Calculated properties

orthorhombic ordered Mg$_{0.25}$Cd$_{0.75}$Se$_{0.5}$Te$_{0.5}$ (No. 35)
functional: TPSSh
theoretical energy band gap: 1.6 eV

tetragonal TiNbGe (No. 139)
functional: DFT-HSE06
remark: doubtful: it includes the strain energy of another functional's geometry
total energy with respect to the P-62m structure: 64.54 meV/atom

Hf2SnSb3 (P-4m2)
functional: PET-OMat-S (machine-learned potential)
remark: without LO-TO splitting
ω$_{max}$(Γ): 186 cm^-1

monoclinic TiSnS$_3$Se (No. 12)
functional: DFT-HSE06
remark: doubtful
theoretical energy band gap: 0.4 eV

orthorhombic ordered Sc$_{0.5}$Al$_{0.5}$N (No. 65)
functional: DFT-PBEsol
elastic Debye temperature θ$_D$: 970.0 K

rhombohedral ordered Sc$_{0.5}$In$_{0.5}$N (No. 166), at 10 GPa
functional: DSH
theoretical energy band gap: 3.4 eV

orthorhombic RuCu$_5$ (No. 65)
functional: MACE-MPA-0 (machine-learned potential)
bulk modulus K: 147 GPa

tetragonal NbAl$_3$ (No. 123)
functional: DFT-HSE06
atomic volume: 17 Å^3/atom

zinc-blende InSb, biaxially strained by +1.5% in the (111) plane
functional: TPSS
atomic volume: 37 Å^3/atom
measured: unstrained InSb (F-43m): volume 34.12 Å³/atom (diffraction)

monoclinic ScSb$_2$Se$_2$S$_2$Br (No. 12), under uniaxial strain of -2% in the [010] direction
functional: rVV10
lowest zone-center optical phonon frequency (negative if imaginary): 47.08 cm^-1

tetragonal Au$_2$CdSiTe$_4$ (No. 121)
functional: DFT-r2SCAN
atomic volume: 31 Å^3/atom

trigonal Ta$_2$V$_4$C$_3$N$_3$ (No. 156)
functional: DFT-HSE06
formation energy: -0.8 eV atom⁻¹